Calculated properties

SevenNet-l3i5 (machine-learned potential) gives GaScO3 (space group R32) (+1.2% (0001) biaxial strain) (remark: without LO-TO splitting) an ω_max(Γ) of 616 1/cm.

PET-OMat-S (machine-learned potential) gives half-Heusler NiTiSi (remark: without LO-TO splitting) an ω_max(Γ) of 334 1/cm.

SevenNet-0+D3(BJ) (machine-learned potential) gives half-Heusler SnNiTi (remark: without LO-TO splitting) an ω_max(Γ) of 205 1/cm. As measured, it has a highest zone-centre phonon of 255 cm⁻¹ (Raman spectroscopy).

SevenNet-0 (machine-learned potential) predicts that AlInAu (space group F-43m) (remark: without LO-TO splitting) has an ω_max(Γ) of 159 1/cm.

PET-MAD-S 1.6 (machine-learned potential) predicts that MoHf2N3 (space group P-3m1) (remark: without LO-TO splitting) has an ω_max(Γ) of 585 1/cm.

PET-MAD-S 1.6 (machine-learned potential) gives CuNaS (space group P4/nmm) (+2% (001) biaxial strain) (remark: without LO-TO splitting) an ω_max(Γ) of 259 1/cm.

r²SCAN predicts that MnP-type NiSi (space group Pnma) (remark: without LO-TO splitting) has an ω_max(Γ) of 413 1/cm. Experiment gives NiSi (Pnma) a highest zone-centre phonon of 398 cm⁻¹ (film, Raman scattering at room temperature).

GGA-PBEsol gives an atomically thin sheet of ordered W0.5Mo0.5Se2 (ε = +2.4% along the shortest lattice translation, zero transverse strain) (remark: without LO-TO splitting) an ω_max(Γ) of 340 1/cm.

PBE+D3(BJ) predicts that 1T-SnSe2 (space group P-3m1) (+0.5% uniaxial strain along [11-20]) (remark: without LO-TO splitting) has an ω_max(Γ) of 239 1/cm.

GGA-PBEsol predicts that Li4SiO4 (space group Cmcm) (remark: without LO-TO splitting) has an ω_max(Γ) of 922 1/cm.

PET-OMat-S (machine-learned potential) gives NbZrC2 (space group P-6m2) (remark: without LO-TO splitting) an ω_max(Γ) of 618 1/cm.

GGA-PBE predicts that NaZrS2 (space group R3m) (remark: without LO-TO splitting) has an ω_max(Γ) of 329 1/cm.

PET-MAD-S 1.6 (machine-learned potential) gives GaInSb2 (space group Cm) (remark: without LO-TO splitting) an ω_max(Γ) of 146 1/cm.

SCAN predicts that CsNaSe (space group F-43m) (remark: without LO-TO splitting) has an ω_max(Γ) of 113 1/cm.

PET-OMat-S (machine-learned potential) predicts that ordered AlAs0.5Sb0.5 (space group R3m) (remark: without LO-TO splitting) has an ω_max(Γ) of 349 1/cm.

GGA-PBEsol gives Hf2SnSiO8 (space group I-4m2) (+4.5% biaxial strain in the (100) plane, other dimensions held) (remark: without LO-TO splitting) an ω_max(Γ) of 835 1/cm.

DFT-LDA gives PbZrSr2O6 (space group P4/mmm) (remark: without LO-TO splitting) an ω_max(Γ) of 815 1/cm.

PET-OMat-S (machine-learned potential) gives ordered In0.4Ga0.2Al0.4N (space group R3m) (remark: without LO-TO splitting) an ω_max(Γ) of 776 1/cm.

GGA-PBE gives ordered Ba0.5Sr0.5F2 (space group P4/mmm) (+2% (100) biaxial strain) (remark: without LO-TO splitting) an ω_max(Γ) of 316 1/cm.

GGA-PBEsol predicts that HfNb (space group P21/m) (remark: without LO-TO splitting) has an ω_max(Γ) of 188 1/cm.

MACE-MPA-0 (machine-learned potential) gives ordered Zr0.5Ti0.5Si (space group Pmmm) (remark: without LO-TO splitting) an ω_max(Γ) of 358 1/cm.

SevenNet-0 (machine-learned potential) predicts that ordered Ba0.5Ca0.5HfO3 (space group P4/mmm) (remark: without LO-TO splitting) has an ω_max(Γ) of 786 1/cm.

GGA-PBEsol gives B2 FeCo (space group Pm-3m) (P = 3 GPa) (remark: without LO-TO splitting) an ω_max(Γ) of 263 1/cm.

PET-OMAD-S (machine-learned potential) gives ordered YIn1.5Al0.5N3 (space group Cm) (remark: without LO-TO splitting) an ω_max(Γ) of 635 1/cm.

GGA-PBEsol gives orthorhombic CaCl2 (space group Pnnm) (+1% biaxial strain in the (100) plane) (remark: without LO-TO splitting) an ω_max(Γ) of 245 1/cm.

WC predicts that ordered Ta0.5Nb0.5C (space group P4/mmm) (+1.5% [110] uniaxial strain, lateral dimensions fixed) (remark: without LO-TO splitting) has an ω_max(Γ) of 620 1/cm.

PET-OMat-S (machine-learned potential) gives half-Heusler HfCoBi (space group F-43m) (remark: without LO-TO splitting) an ω_max(Γ) of 207 1/cm.

PBE+D4 gives BN (space group F-43m) (+1% biaxial strain in the (001) plane) (remark: without LO-TO splitting) an ω_max(Γ) of 1033 1/cm. Measurements on unstrained BN (zinc blende (cubic), F-43m) find a highest zone-centre phonon of 1056 cm⁻¹ (Raman scattering).

GGA-PBE predicts that HfSnSi2O8 (space group Cmmm) (remark: without LO-TO splitting) has an ω_max(Γ) of 824 1/cm.

GGA-PBEsol gives ordered YSc0.5Ga0.5N2 (space group P2/m) (remark: without LO-TO splitting) an ω_max(Γ) of 616 1/cm.

MACE-MPA-0 (machine-learned potential) gives rock-salt HfC (space group Fm-3m) (-3% uniaxial strain along [001], other dimensions held) (remark: without LO-TO splitting) an ω_max(Γ) of 478 1/cm.

GGA-PBEsol gives Cd2AgAu (space group Fm-3m) (remark: without LO-TO splitting) an ω_max(Γ) of 133 1/cm.